Within GGA-PBEsol, CaSnSe2 (P4/mmm, no. 123) is found to have a volume of 26.0 Å³/atom.

Within GW (G₀W₀@r²SCAN), chalcopyrite zinc germanium arsenide is found to have a computed band gap of 1.16 eV. Experimentally, ZnGeAs2 (I-42d) has a band gap of 1.15 eV (chalcopyrite, 300 K).

Sn2Pb3Si3 (Cmm2, no. 35) was studied in GGA-PBEsol, where its density of states within about 0.2 eV of the Fermi level equals 0.186 states/eV per atom.

Within r²SCAN, ordered V2In0.5Ga0.5 (C2/m, no. 12) (remark: without LO-TO splitting) is found to have a highest zone-center phonon of 305 cm-1.

ordered GaP0.8Sb0.2 (Imm2, no. 44) ((100) biaxial strain, ε = -0.5%) was studied in GGA-PBEsol (remark: without LO-TO splitting), where its highest zone-center phonon equals 379 cm-1.

Mo2SnS6 (P-3m1, no. 164) (constrained to the Hf2SnS6 lattice) was studied in r²SCAN+rVV10, where its mean distance to the nearest neighbour equals 2.510 Å and its mean distance from the Mo site to its 6 nearest neighbours equals 2.482 Å.

ordered Ba0.5Sr0.5SnSe2 (P2/m, no. 10) was studied in GGA-PBEsol (remark: doubtful), where its mean electronic relative permittivity equals 9.698 and its long-wavelength refractive index (mean over directions) equals 3.114.

Within r²SCAN, TlSbTeO6 (P312, no. 149) ((0001) biaxial strain, ε = +1%) (remark: without LO-TO splitting) is found to have a highest zone-center phonon of 664 cm-1.

Within GGA-PBEsol, Ag2SiO3 (P21/c) is found to have a volume of 13.6 Å³/atom. In experiments on Ag2SiO3 (P212121), the volume is 13.35 Å³/atom (diffraction).

CdSe (R3m) was studied in SCAN+rVV10, where its volume equals 28.4 Å³/atom. Experimentally, CdSe (P63mc) has a volume of 28.05 Å³/atom (diffraction).

LaYAl2 (Amm2, no. 38) was studied in LDA, where its formation energy equals -0.37 eV/atom.

Cu2Ga3 (P-3m1, no. 164) (under uniaxial strain of +1.5% in the [0001] direction) was studied in GGA-PBEsol (remark: without LO-TO splitting), where its highest zone-center phonon equals 214 cm-1.

Mo6CuAg (Pm-3, no. 200) was studied in PET-OMat-S (machine-learned potential), where its volume equals 15.5 Å³/atom.

TaNbV3Al (R3m, no. 160) was studied in LDA, where its density of states within about 0.4 eV of the Fermi level equals 1.008 states/eV per atom.

Within rVV10, Hf3S2SeTe3 (R3) (-3% biaxial strain in the (0001) plane, other dimensions held) (remark: without LO-TO splitting) is found to have a highest zone-center phonon of 285 cm-1.

Within rigid-ion Morse (force field), NiCoO2 (R-3m, no. 166) ((0001) biaxial strain, ε = +1.2%) (remark: without LO-TO splitting) is found to have a highest zone-center phonon of 807 cm-1.

Within r²SCAN, V2NbC2 (C2/c, no. 15) is found to have a volume of 11.2 Å³/atom.

Within r²SCAN, Sr3Ti2ZrO9 (P-3m1, no. 164) ((0001) biaxial strain, ε = -2.4%) is found to have an energy relative to the unstrained cell of 16.38 meV/atom and a mean in-plane stress, positive in tension of -8.827 GPa.

Within mBEEF, BaIrSnO6 (P312, no. 149) (remark: not the ground state) is found to have a computed band gap of 0.00 eV.

Within LDA, ordered HgMnS1.5Te0.5 (Pm, no. 6) is found to have a magnetic moment of 0.05 μB/atom.

Ti2Mo2Cu (I4/mmm, no. 139) was studied in r²SCAN (remark: doubtful), where its Drude plasma energy (along c) equals 3.263 eV and its resistivity times mean free path, ρλ (along c) equals 16.36 10⁻¹⁶ Ω m².

Within GGA-PBEsol, Nb2Cu (I4/mcm) is found to have a density of states within about 0.2 eV of the Fermi level of 0.878 states/eV per atom, a Drude plasma energy (mean over directions) of 3.210 eV, a Drude plasma energy (in the basal plane) of 3.201 eV, a Drude plasma energy (along c) of 3.227 eV, a resistivity times mean free path, ρλ (mean over directions) of 14.95 10⁻¹⁶ Ω m² and a resistivity times mean free path, ρλ (in the basal plane) of 15.54 10⁻¹⁶ Ω m².

Within MACE-MPA-0 (machine-learned potential), Ga3B4P7 (I-4m2, no. 119) is found to have a lowest optical phonon at the zone centre (negative if imaginary) of 71.51 cm⁻¹.

Within HISS, LaYMo2N6 (Amm2, no. 38) ((010) biaxial strain, ε = -1.5%) is found to have a computed band gap of 1.86 eV.

Cu4S3O (I-42m, no. 121) (under 5 GPa) was studied in PET-MAD-S 1.6 (machine-learned potential), where its volume equals 14.8 Å³/atom.

Ga3AlSb3N (Pmm2) was studied in BEEF-vdW, where its volume equals 24.2 Å³/atom.

Within GW (G₀W₀@HSE06), SrBa2PbTeSe3 (Pm, no. 6) is found to have a computed band gap of 3.31 eV.

δ-AuSn (P63/mmc, no. 194) (under uniaxial strain of -0.5% in the [11-20] direction) was studied in r²SCAN (remark: doubtful: the k-mesh, or the interpolation on it, may be too coarse; without LO-TO splitting), where its highest zone-center phonon equals 155 cm-1.

Within r²SCAN, CaVB4 (P6/mmm, no. 191) is found to have a volume of 9.6 Å³/atom.

HfAg2Au (I4/mmm, no. 139) was studied in HSEsol (remark: without LO-TO splitting), where its highest zone-center phonon equals 171 cm-1.

Within GAM, Ba2Zn2AsSbF2 (P4mm, no. 99) (under uniaxial strain of -1.5% in the [100] direction) (remark: doubtful: the k-mesh, or the interpolation on it, may be too coarse) is found to have a lowest optical phonon at the zone centre (negative if imaginary) of -28.67 cm⁻¹.

Within r²SCAN, CuGa2AsSe2 (I-4m2, no. 119) is found to have a lattice constant a of 3.963 Å, a lattice constant c of 16.93 Å, a density of 5.446 g/cm³, a mean distance to the nearest neighbour of 2.419 Å and a mean distance from Se to its 4 nearest neighbours of 2.430 Å.